{"compound": "Nb3CrRu4", "space_group": "Im-3m", "method": "r²SCAN", "atomic volume [Å^3/atom]": 15}
{"compound": "rhombohedral CSScY", "space_group": "R3m", "method": "GGA-PBEsol", "atomic volume [Å^3/atom]": 17}
{"compound": "monoclinic PbSiSn₂", "space_group": "C2/m", "method": "GGA-PBEsol", "atomic volume [Å^3/atom]": 32}
{"compound": "tetragonal Ca₂InNPt", "space_group": "P4/mmm", "method": "r²SCAN", "atomic volume [Å^3/atom]": 20}
{"compound": "monoclinic I₂OS", "space_group": "P2₁/m", "method": "HSE06+D3(BJ)", "atomic volume [Å^3/atom]": 29}
{"compound": "orthorhombic AlAu₃Zn₂", "space_group": "Cmmm", "method": "PET-OMat-S (machine-learned potential)", "atomic volume [Å^3/atom]": 16}
{"compound": "monoclinic Al₅GaInP₄Sb₃", "space_group": "Cm", "method": "PET-OMat-S+D3(BJ) (machine-learned potential)", "atomic volume [Å^3/atom]": 24}
{"compound": "orthorhombic TaW₃", "space_group": "Immm", "system": "ε_biax = +1% in the (001) plane", "method": "EAM (force field)", "atomic volume [Å^3/atom]": 16}
{"compound": "omega-phase Ti", "system": "uniaxial [0001] strain of +0.75%", "method": "SCAN", "atomic volume [Å^3/atom]": 17, "measured": "unstrained Ti (P63/mmc): volume = 17.66 Å³/atom (diffraction)"}
{"compound": "tetragonal GaMoNi₂", "space_group": "P4/mmm", "method": "BEEF-vdW", "atomic volume [Å^3/atom]": 13}
{"compound": "hexagonal Ge₂Pd₆Si", "space_group": "P6̄", "method": "HSE06", "atomic volume [Å^3/atom]": 15}
{"compound": "monoclinic CGe₃Si₆Sn₂", "space_group": "C2", "method": "GGA-PBEsol", "atomic volume [Å^3/atom]": 20}
{"compound": "tetragonal Ag₂Cl₄Zn", "space_group": "I4̄2m", "method": "PET-OMat-S+D3(BJ) (machine-learned potential)", "remark": "doubtful: it relaxed to a cell whose proportions differ from the given one's by over 8%", "atomic volume [Å^3/atom]": 26}
{"compound": "monoclinic O₈Pb₂SiSn", "space_group": "P2/m", "method": "HSE06", "atomic volume [Å^3/atom]": 12}
{"compound": "cubic InRh₂Zn", "space_group": "Fm3̄m", "method": "SG4", "atomic volume [Å^3/atom]": 15}
{"compound": "ScCo2Pb", "space_group": "Fm-3m", "method": "r²SCAN", "atomic volume [Å^3/atom]": 16}